Task: estimate the PBEsol result for Nb3 Sn8 Ta1 [P422, no. 89].
Answer: polycrystalline longitudinal sound velocity 4.546 km s⁻¹, transverse elastic wave velocity in the polycrystal 2.523 km s⁻¹ and Debye temperature (elastic) 299.2 K

Q: What does PBEsol give for Al4 Ca1 Po8 Sr1 [P422, no. 89]?
A: The polycrystalline longitudinal sound velocity is 2.732 km s⁻¹, the transverse elastic wave velocity in the polycrystal is 1.531 km s⁻¹ and the Debye temperature (elastic) is 156.7 K.

Task: estimate the PBEsol result for Co1 Nb1 Rh1 V5 [Pmm2, no. 25].
Answer: polycrystalline longitudinal sound velocity 6.796 km s⁻¹, transverse elastic wave velocity in the polycrystal 3.652 km s⁻¹ and Debye temperature (elastic) 512.7 K

Task: estimate the PBEsol result for Hf1 O4 V1 [Pmmm, no. 47].
Answer: polycrystalline longitudinal sound velocity 6.950 km s⁻¹, transverse elastic wave velocity in the polycrystal 3.617 km s⁻¹ and Debye temperature (elastic) 538.8 K

Q: What does PBEsol give for Co3 In1 Sc2 [P6$_{3}$/mmc, no. 194]?
A: The polycrystalline longitudinal sound velocity is 4.962 km s⁻¹, the transverse elastic wave velocity in the polycrystal is 2.254 km s⁻¹ and the Debye temperature (elastic) is 306.7 K.

Q: What does PET-OMat-S (machine-learned potential) give for FeSi-type PtAl?
A: The polycrystalline longitudinal sound velocity is 4.758 km s⁻¹, the transverse elastic wave velocity in the polycrystal is 2.438 km s⁻¹ and the Debye temperature (elastic) is 330.9 K.

Q: What does PBEsol give for VMoPt12Pd2 [I4/mmm]?
A: The polycrystalline longitudinal sound velocity is 4.692 km s⁻¹, the transverse elastic wave velocity in the polycrystal is 2.350 km s⁻¹ and the Debye temperature (elastic) is 319.9 K.

Q: What does r²SCAN give for Co1 Ni4 Pt1 [Cmmm, no. 65]?
A: The polycrystalline longitudinal sound velocity is 5.493 km s⁻¹, the transverse elastic wave velocity in the polycrystal is 2.945 km s⁻¹ and the Debye temperature (elastic) is 433.7 K.

Task: estimate the PBEsol result for Ni2PtAgCu4 [Pmm2].
Answer: polycrystalline longitudinal sound velocity 4.898 km s⁻¹, transverse elastic wave velocity in the polycrystal 2.392 km s⁻¹ and Debye temperature (elastic) 347.0 K

Task: estimate the PBEsol result for TiNbRh6In4 [I4/mmm].
Answer: polycrystalline longitudinal sound velocity 4.479 km s⁻¹, transverse elastic wave velocity in the polycrystal 1.801 km s⁻¹ and Debye temperature (elastic) 240.9 K

Task: estimate the EAM (force field) result for Ta3Pt [Pm-3n].
Answer: polycrystalline longitudinal sound velocity 3.808 km s⁻¹, transverse elastic wave velocity in the polycrystal 1.739 km s⁻¹ and Debye temperature (elastic) 222.2 K

Q: What does PBEsol give for Na2SnICl3 [Amm2]?
A: The polycrystalline longitudinal sound velocity is 2.897 km s⁻¹, the transverse elastic wave velocity in the polycrystal is 1.561 km s⁻¹ and the Debye temperature (elastic) is 169.9 K.

Task: estimate the PBEsol result for V5MnRu6 [Cmmm] (remark: not the ground state).
Answer: polycrystalline longitudinal sound velocity 6.376 km s⁻¹, transverse elastic wave velocity in the polycrystal 3.142 km s⁻¹ and Debye temperature (elastic) 445.4 K

Q: What does GFN1-xTB (tight binding) give for C2 Ge1 Si1 [Pmn2$_{1}$, no. 31]?
A: The polycrystalline longitudinal sound velocity is 8.575 km s⁻¹, the transverse elastic wave velocity in the polycrystal is 4.879 km s⁻¹ and the Debye temperature (elastic) is 697.9 K.

Q: What does PET-MAD-S 1.6 (machine-learned potential) give for NaCl-type mercury polonide?
A: The polycrystalline longitudinal sound velocity is 2.434 km s⁻¹, the transverse elastic wave velocity in the polycrystal is 1.222 km s⁻¹ and the Debye temperature (elastic) is 130.7 K.

Task: estimate the PBEsol result for Au8 Sc1 Ta1 [P4/m, no. 83].
Answer: polycrystalline longitudinal sound velocity 3.692 km s⁻¹, transverse elastic wave velocity in the polycrystal 1.655 km s⁻¹ and Debye temperature (elastic) 216.1 K

Q: What does PBEsol give for Ir2 Ti1 V6 Zr3 [R3m, no. 160]?
A: The polycrystalline longitudinal sound velocity is 5.703 km s⁻¹, the transverse elastic wave velocity in the polycrystal is 2.847 km s⁻¹ and the Debye temperature (elastic) is 379.6 K.

Task: estimate the r²SCAN result for C2 Mn3 Pt1 V2 [Cm, no. 8] (remark: doubtful).
Answer: polycrystalline longitudinal sound velocity 5.282 km s⁻¹, transverse elastic wave velocity in the polycrystal 3.392 km s⁻¹ and Debye temperature (elastic) 495.5 K

Q: What does PBEsol give for Ag1 Au1 Cu2 Ga4 O8 [C2/m, no. 12]?
A: The polycrystalline longitudinal sound velocity is 5.662 km s⁻¹, the transverse elastic wave velocity in the polycrystal is 2.801 km s⁻¹ and the Debye temperature (elastic) is 415.9 K.

Task: estimate the PET-MAD-S 1.6 (machine-learned potential) result for Ir1 Si1 Sr1 [P2$_{1}$3, no. 198].
Answer: polycrystalline longitudinal sound velocity 4.269 km s⁻¹, transverse elastic wave velocity in the polycrystal 1.983 km s⁻¹ and Debye temperature (elastic) 235.2 K

Task: estimate the PBEsol result for Nb3MoAl4 [I4mm].
Answer: polycrystalline longitudinal sound velocity 6.120 km s⁻¹, transverse elastic wave velocity in the polycrystal 3.201 km s⁻¹ and Debye temperature (elastic) 418.9 K

Task: estimate the PBEsol result for Al8 Ir1 Pt4 Rh1 [P2/m, no. 10].
Answer: polycrystalline longitudinal sound velocity 5.444 km s⁻¹, transverse elastic wave velocity in the polycrystal 3.018 km s⁻¹ and Debye temperature (elastic) 405.4 K

Q: What does PBEsol give for rock-salt ZnO [Fm-3m]?
A: The polycrystalline longitudinal sound velocity is 6.338 km s⁻¹, the transverse elastic wave velocity in the polycrystal is 3.167 km s⁻¹ and the Debye temperature (elastic) is 494.9 K.
Experiment gives ZnO (P63mc) a longitudinal speed of sound of 6.33 km/s and a Debye temperature of 414 K (calorimetric, T→0 limit from published cryogenic heat capacities). Experiment gives ZnO (wurtzite, P63mc) a transverse speed of sound of 2.833 km/s (single crystal, 293 K, Hill average from single-crystal constants, ultrasonic pulse).

Q: What does PBEsol give for Ag3 Hf3 Hg1 Mg2 Ti3 [Cmm2, no. 35]?
A: The polycrystalline longitudinal sound velocity is 4.101 km s⁻¹, the transverse elastic wave velocity in the polycrystal is 2.177 km s⁻¹ and the Debye temperature (elastic) is 273.1 K.

Task: estimate the PBEsol result for Ag1 Cu5 Sb2 Sn2 [Pm, no. 6].
Answer: polycrystalline longitudinal sound velocity 3.690 km s⁻¹, transverse elastic wave velocity in the polycrystal 1.313 km s⁻¹ and Debye temperature (elastic) 171.7 K

Q: What does PET-OMat-S (machine-learned potential) give for Ca6 Mg2 N1 [Fm-3m, no. 225]?
A: The polycrystalline longitudinal sound velocity is 4.702 km s⁻¹, the transverse elastic wave velocity in the polycrystal is 2.415 km s⁻¹ and the Debye temperature (elastic) is 257.5 K.

Task: estimate the PBEsol result for Cr3 Ru1 [P4/mmm, no. 123].
Answer: polycrystalline longitudinal sound velocity 7.049 km s⁻¹, transverse elastic wave velocity in the polycrystal 3.776 km s⁻¹ and Debye temperature (elastic) 551.3 K

Task: estimate the PET-MAD-S 1.6 (machine-learned potential) result for Ge8 Si1 Sn1 [Cm, no. 8].
Answer: polycrystalline longitudinal sound velocity 4.630 km s⁻¹, transverse elastic wave velocity in the polycrystal 2.671 km s⁻¹ and Debye temperature (elastic) 307.1 K

Q: What does HSE06 give for Sn3Si2GeN8 [Cm]?
A: The polycrystalline longitudinal sound velocity is 7.922 km s⁻¹, the transverse elastic wave velocity in the polycrystal is 4.452 km s⁻¹ and the Debye temperature (elastic) is 666.0 K.

Q: What does PET-MAD-S 1.6 (machine-learned potential) give for At1 K2 La1 O6 [Fm-3m, no. 225]?
A: The polycrystalline longitudinal sound velocity is 5.493 km s⁻¹, the transverse elastic wave velocity in the polycrystal is 2.945 km s⁻¹ and the Debye temperature (elastic) is 384.7 K.

Q: What does GAM give for Ga2Al2PSb2As [Pmm2]?
A: The polycrystalline longitudinal sound velocity is 4.864 km s⁻¹, the transverse elastic wave velocity in the polycrystal is 2.926 km s⁻¹ and the Debye temperature (elastic) is 322.9 K.

Q: What does PET-OMAD-S (machine-learned potential) give for Al2 B3 In1 P3 Sb3 [P31m, no. 157]?
A: The polycrystalline longitudinal sound velocity is 5.768 km s⁻¹, the transverse elastic wave velocity in the polycrystal is 3.371 km s⁻¹ and the Debye temperature (elastic) is 410.9 K.